## Zn₃CdS₄ [Amm2], +1.6% isotropic strain within the (001) plane
MS1 results
cell volume per atom: 21.5 Å³ per atom

## ScTlSnBr6 [P312], +0.75% uniaxial strain along [1-100]
SevenNet-l3i5 (machine-learned potential) results
cell volume per atom: 38.8 Å³ per atom

## MgScInSi [Pmmm]
PBEsol results
cell volume per atom: 19.0 Å³ per atom

## W₂GaAlSc₂O₁₂ [P-3]
r2SCAN results
cell volume per atom: 10.6 Å³ per atom

## WNbSSe₃ [P3m1], external pressure of 2 GPa
rev-vdW-DF2 results
cell volume per atom: 20.0 Å³ per atom

## GaAl2As3 [Immm]
GFN1-xTB (tight binding) results
cell volume per atom: 17.5 Å³ per atom

## GaIn₂P₃ [P3m1]
vdW-DF2 results
cell volume per atom: 26.5 Å³ per atom

## BaSO₃ (barium sulfite) [P2₁/m]
PET-OMat-S+D3(BJ) (machine-learned potential) results
cell volume per atom: 16.6 Å³ per atom

## Au2S [Pn-3m], at 2 GPa
PET-OMAD-S+D3(BJ) (machine-learned potential) results
cell volume per atom: 22.7 Å³ per atom
experimental value: Au2S (Pn-3m) at ambient pressure: volume 21.09 Å³/atom (diffraction)

## B4 zinc oxide
HSE06 results
cell volume per atom: 11.9 Å³ per atom
experimental value: volume 11.90 Å³/atom (293 K, diffraction)

## δ′-dititanium nitride
HSE06 results
cell volume per atom: 12.4 Å³ per atom
experimental value: volume 12.58 Å³/atom (diffraction)

## ZrSiC₂ [P6₃mc], -2.25% isotropic strain within the (0001) plane
PET-OMat-S (machine-learned potential) results
cell volume per atom: 13.1 Å³ per atom